{"formula": "magnesium metasilicate", "sg": "Ibam", "xc": "TASK", "theoretical E_g [eV]": 7.39, "measured": "MgSiO3 (enstatite, Pbca): band gap 8.8 eV (300 K, normal-incidence specular reflectance)"}
{"formula": "NbAl", "sg": "Pnma", "xc": "rSCAN", "theoretical E_g [eV]": 0.00}
{"formula": "Rh3Ag", "sg": "Cmmm", "xc": "HISS", "theoretical E_g [eV]": 0.00}
{"formula": "SnCd5S2Te4", "sg": "Cm", "xc": "TASK", "theoretical E_g [eV]": 0.00}
{"formula": "Zn5S2Se2Te", "sg": "R3m", "xc": "r2SCAN+rVV10", "theoretical E_g [eV]": 0.79}
{"formula": "In4AsPSb2", "sg": "I-4", "xc": "r2SCAN meta-GGA", "theoretical E_g [eV]": 0.20}
{"formula": "HfSn2S6", "sg": "R-3", "xc": "r2SCAN+D3(BJ)", "theoretical E_g [eV]": 0.96}
{"formula": "stannite Cu2ZnSiTe4", "xc": "evGW0@r2SCAN", "theoretical E_g [eV]": 0.86, "measured": "band gap 1.47 eV (stannite, 300 K, direct)"}
{"formula": "BaSbO3", "sg": "R-3", "case": "-1.5% biaxial strain in the (11-20) plane", "xc": "evGW@r2SCAN", "theoretical E_g [eV]": 1.89, "measured": "unstrained BaSbO3 (breathing-distorted cubic perovskite, Fm-3m): smallest direct gap 2.54 eV (powder, 300 K, diffuse reflectance spectroscopy)"}
{"formula": "Cd3HgSTe3", "sg": "Pm", "case": "at 6 GPa", "xc": "HSE06 hybrid DFT", "theoretical E_g [eV]": 1.14}
{"formula": "CsK3Au2Bi2", "sg": "Pm", "xc": "HSEsol", "theoretical E_g [eV]": 1.16}
{"formula": "RbCsMgBr3Cl", "sg": "Imm2", "xc": "HSE06 hybrid DFT", "theoretical E_g [eV]": 5.22}
{"formula": "Ba4PbO5", "sg": "I4", "case": "+1% biaxial strain in the (001) plane", "xc": "optB88-vdW", "theoretical E_g [eV]": 2.39}
{"formula": "KHgInBr6", "sg": "P312", "xc": "DFT (PBEsol)", "theoretical E_g [eV]": 2.11}
{"formula": "Y2SiGe3", "sg": "C2221", "xc": "rev-vdW-DF2", "theoretical E_g [eV]": 0.00}
{"formula": "In4AuSb5", "sg": "Imm2", "xc": "HSE06 hybrid DFT", "theoretical E_g [eV]": 0.00}
{"formula": "silicon(IV) selenide", "sg": "Fdd2", "xc": "HSE06 hybrid DFT", "theoretical E_g [eV]": 3.22, "measured": "SiSe2 (phase not stated): band gap 2.4 eV"}
{"formula": "HfTa3Rh4", "sg": "Cm", "case": "+0.8% biaxial strain in the (001) plane", "xc": "vdW-DF3-opt2", "theoretical E_g [eV]": 0.00}
{"formula": "GaAl2N3", "sg": "I4/mmm", "case": "-2.4% biaxial strain in the (001) plane, other dimensions held", "xc": "PBEsol+D3(BJ)", "theoretical E_g [eV]": 2.78, "measured": "GaAl2N3 (alloy, P63mc): band gap 4.87 eV (film, optical transmittance and reflectance)"}
{"formula": "VMnSe2", "sg": "P-4m2", "xc": "DFT-LDA", "theoretical E_g [eV]": 0.00}
{"formula": "VCuAl", "sg": "I4mm", "case": "on the lattice of TaCuAl", "xc": "r2SCAN meta-GGA", "theoretical E_g [eV]": 0.00}
{"formula": "MgSc2O4", "sg": "R3m", "xc": "DD-RSH-CAM", "theoretical E_g [eV]": 7.82}
{"formula": "B20-type manganese monogermanide", "case": "at 15 GPa", "xc": "PBEsol+DMFT", "theoretical E_g [eV]": 0.00, "measured": "MnGe (P213) at ambient pressure: band gap 0 eV (a metal, no gap)"}
{"formula": "CsK4H5", "sg": "C2/m", "xc": "DFT-LDA", "theoretical E_g [eV]": 2.55}